| crystal | symmetry | case | method | remark | result | expt. |
|---|---|---|---|---|---|---|
| orthorhombic MnAlIn | Imma | - | r2SCAN | not the ground state | D_calc 5.521 g/cm^3; mean distance to the closest neighbouring atom 2.689 Å; unit cell dimension a 5.667 Å; unit cell dimension b 6.482 Å; unit-cell edge length c 6.443 Å; mean bond length at the Al site for 10-fold coordination 2.935 Å | - |
| tetragonal Sn₈PbGe | P4/m | - | LDA | doubtful: it includes the strain energy of another functional's geometry | E_f 0.1 eV per atom | - |
| monoclinic LaHgHfSb₃ | P2₁/m | - | PBEsol | - | E_f -0.6 eV per atom | - |
| cubic W₆AlGe | Pm3̄ | - | PBEsol | - | incompressibility 277 GPa | - |
| orthorhombic SnHf₂SiO₈ | Immm | - | HSE06 | - | calculated direct gap E_g,dir 3.827 eV | - |
| tetragonal Zr₂AuZn | P4mm | - | WC | - | density of states N(E) averaged over approximately E_F ± 0.2 eV 0.405 states/eV per atom; average electron speed at the Fermi level 4.901 10⁵ m/s | - |
| rhombohedral Ga₃Al₄As₇ | R3m | - | r2SCAN | - | hole conductivity effective mass (directional harmonic mean) 0.222 mₑ | - |
| tetragonal Ti₂CuPd₅ | I4/mmm | - | r2SCAN | - | net magnetic moment μ 0.1 μB/atom | - |
| tetragonal Ti₄Zn | I4/mmm | - | MACE-MPA-0 (machine-learned potential) | - | elastic modulus C44 76.04 GPa; Poisson's ratio ν_H in the Hill approximation 0.338; longitudinal sound velocity v_l (polycrystalline) 5.816 km/s; polycrystalline shear wave velocity 2.881 km/s; θ_D^el 377.0 K | - |
| orthorhombic AuMg₃Zn₂ | Amm2 | - | r2SCAN | without LO-TO splitting | maximum zone-center phonon frequency (no LO-TO splitting) 312 cm-1 | - |
| rhombohedral AlF₃ | - | - | r2SCAN | - | incompressibility 48 GPa | bulk modulus = 53.06 GPa (powder, 295 K, diamond-anvil X-ray diffraction) |
| orthorhombic Sc₂Ru₄BCSi₂ | Amm2 | in the Sc₂Co₄BCSi₂ lattice | HSE06 | - | calculated bandgap energy 0.0 eV | - |